First-principles data

1. CdIn5Al2Sb8 in I-4, far pair: HSE06 theoretical largest gap near E_F 0.715 eV, theoretical E_LUMO − E_HOMO 0.000 eV
2. Pb3S4Sn in Pmn21, Se replacing S (SeS) (site 2 of 3), site fraction 1/16: HSE06 theoretical largest gap near E_F 0.805 eV, theoretical E_LUMO − E_HOMO 0.805 eV
3. Al6As3PSb2 in Pm, neutral P antisite on the As site (PAs) (site 1 of 3), calculated in a cell of 24 atoms: LDA theoretical largest gap near E_F 0.698 eV, theoretical E_LUMO − E_HOMO 0.698 eV
4. ordered Sn0.75Ge0.25O2 in Cm: HSE06 theoretical largest gap near E_F 3.817 eV, theoretical E_LUMO − E_HOMO 3.817 eV
5. rhombohedral KNbO3 in R3m, Ra substituting for K, 1 in 7: HSE06 theoretical largest gap near E_F 2.899 eV, theoretical E_LUMO − E_HOMO 0.000 eV
6. ordered Mg0.125Cd0.5Hg0.375S in P3m1, neutral Hg antisite on the Cd site (HgCd) (site 4 of 4), calculated in a cell of 48 atoms: DSH theoretical largest gap near E_F 1.707 eV, theoretical E_LUMO − E_HOMO 1.707 eV
7. ordered BiSbS1.5Te1.5, neutral S vacancy defect (VS) (next to 1 Bi and 2 Sb) in a sheet, calculated in a cell of 20 atoms: LDA theoretical largest gap near E_F 0.414 eV, theoretical E_LUMO − E_HOMO 0.311 eV
8. CdI2-type HfS2, Mg replacing Hf (MgHf), site fraction 1/9: HSE06 theoretical largest gap near E_F 1.717 eV, theoretical E_LUMO − E_HOMO 0.000 eV [experimental value: undoped HfS2 (1T octahedral layered, P-3m1): band gap = 1.96 eV]
9. ordered ScSBr0.5I0.5 in Pmm2, Te replacing Br (TeBr), site fraction 1/4: rVV10 theoretical largest gap near E_F 0.917 eV, theoretical E_LUMO − E_HOMO 0.207 eV
10. MgZn6Se7 in R3m, neutral Se vacancy (site 2 of 7), 42-atom cell: r2SCAN+rVV10 theoretical largest gap near E_F 1.907 eV, theoretical E_LUMO − E_HOMO 1.907 eV
11. HIOSr in P63mc, S replacing I (SI), site fraction 1/8: r2SCAN theoretical largest gap near E_F 3.752 eV, theoretical E_LUMO − E_HOMO 0.000 eV
12. B3Ca4LiN6 in Im-3m, neutral B vacancy defect (VB), calculated in a cell of 28 atoms: r2SCAN theoretical largest gap near E_F 1.543 eV, theoretical E_LUMO − E_HOMO 0.000 eV
13. O10SrV4 in P-1, Pd replacing vanadium (Pd_{V}) (site 2 of 4), site fraction 1/8: B3PW91 (remark: doubtful) theoretical largest gap near E_F 1.525 eV
14. MnS2, sheet: HISS theoretical largest gap near E_F 0.688 eV, theoretical E_LUMO − E_HOMO 0.688 eV, highest spin magnetic moment among all atomic sites 3.545 Bohr magnetons
15. Pd2Se3Tl in P-3m1: r2SCAN0 theoretical largest gap near E_F 1.172 eV, theoretical E_LUMO − E_HOMO 1.172 eV
16. sodalite-type Al6Ca4O13, P replacing O (PO) (3-fold site), site fraction 1/26: HSE12s theoretical largest gap near E_F 2.618 eV, theoretical E_LUMO − E_HOMO 2.618 eV, net spin magnetization integrated over the cell 1 Bohr magnetons, highest spin magnetic moment among all atomic sites 0.455 Bohr magnetons
17. Ge2PtS2Te2, neutral Ge antisite on the Pt site (GePt) in a sheet, calculated in a cell of 35 atoms: HISS theoretical largest gap near E_F 1.305 eV, theoretical E_LUMO − E_HOMO 1.305 eV
18. BaMoO4 in C2/c: mBJ theoretical largest gap near E_F 4.673 eV, theoretical E_LUMO − E_HOMO 4.673 eV [experimental value: BaMoO4 (scheelite, I41/a): optical gap = 4.47 eV (powder, ball-milled 30 min at 850 rpm, crystallite size 27 nm, UV-Vis absorption)]
19. Ru2Ge3 in P-4c2: r2SCAN+rVV10 theoretical largest gap near E_F 0.465 eV, theoretical E_LUMO − E_HOMO 0.465 eV [experimental value: band gap = 0.34 eV (high-temperature, thermal gap)]
20. Al7As3P4 in Cm, Sb replacing As (SbAs) (site 1 of 3), site fraction 1/6: HSE06 theoretical largest gap near E_F 1.872 eV, theoretical E_LUMO − E_HOMO 1.872 eV
21. HP2-S2Si, C replacing S (CS) (site 3 of 6), site fraction 1/24: HSE06 theoretical largest gap near E_F 2.939 eV, theoretical E_LUMO − E_HOMO 2.939 eV, net spin magnetization integrated over the cell 2 Bohr magnetons, highest spin magnetic moment among all atomic sites 1.015 Bohr magnetons
22. cubic AsB: GW (G0W0@HSE06) theoretical largest gap near E_F 1.932 eV, theoretical E_LUMO − E_HOMO 1.932 eV [experimental value: band gap = 1.8 eV (approximate value)]
23. BiS2 in C2/m, Te replacing Bi (TeBi) (site 1 of 2), site fraction 1/12: HSE06+D3(BJ) theoretical largest gap near E_F 1.237 eV, theoretical E_LUMO − E_HOMO 0.000 eV [experimental value: undoped BiS2 (C2/m): optical gap = 1.1 eV (at an unstated temperature, by UV-Vis-NIR spectroscopy)]
24. As2FeO in Pmc21, neutral interstitial Cu (Cu_{i}), calculated in a cell of 32 atoms: r2SCAN+rVV10 theoretical largest gap near E_F 0.234 eV, theoretical E_LUMO − E_HOMO 0.000 eV
25. Zn3Ga2Ge3N8 in P-4, neutral Ga vacancy (site 1 of 2), 32-atom cell: HSE06 (remark: doubtful: the run may have ended in a false, metastable or unconverged electronic or spin state) theoretical largest gap near E_F 1.156 eV, theoretical E_LUMO − E_HOMO 0.000 eV, net spin magnetization integrated over the cell 1.002 Bohr magnetons, highest spin magnetic moment among all atomic sites 0.175 Bohr magnetons
26. Bi3O6Sc in P21/c, Pb replacing Bi (PbBi) (6-fold site), site fraction 1/12: r2SCAN theoretical largest gap near E_F 1.794 eV, theoretical E_LUMO − E_HOMO 0.194 eV
27. Ag4Te4Ti in I-42m, Bi replacing Ti (BiTi), site fraction 1/4: HSE06 theoretical largest gap near E_F 1.522 eV, theoretical E_LUMO − E_HOMO 0.000 eV
28. MgO in Fm-3m, Ge substituting for Mg, 1 in 27: PBEsol theoretical largest gap near E_F 2.574 eV, theoretical E_LUMO − E_HOMO 2.574 eV [experimental value: undoped MgO (Fm-3m): band gap = 7.8 eV]
29. NiO6Y2Zn in R-3: DD-RSH-CAM theoretical largest gap near E_F 3.432 eV, theoretical E_LUMO − E_HOMO 3.432 eV
30. kesterite-type Cu2GeS4Zn, As replacing Ge (AsGe), site fraction 1/4: r2SCAN theoretical largest gap near E_F 0.495 eV, theoretical E_LUMO − E_HOMO 0.000 eV [experimental value: undoped Cu2GeS4Zn (I-4): band gap = 2.25 eV (single crystal, spectroscopic ellipsometry at room temperature)]
31. orthorhombic BeN2Si, Mn replacing Si (MnSi), site fraction 1/8: PBEsol (remark: doubtful: the cell isn't fully relaxed) theoretical largest gap near E_F 1.596 eV, theoretical E_LUMO − E_HOMO 0.310 eV
32. BaSe3Si in C2/m, As replacing Se (AsSe) (3-fold site), dopant: As, 8.33%: r2SCAN0 (remark: doubtful) theoretical largest gap near E_F 2.325 eV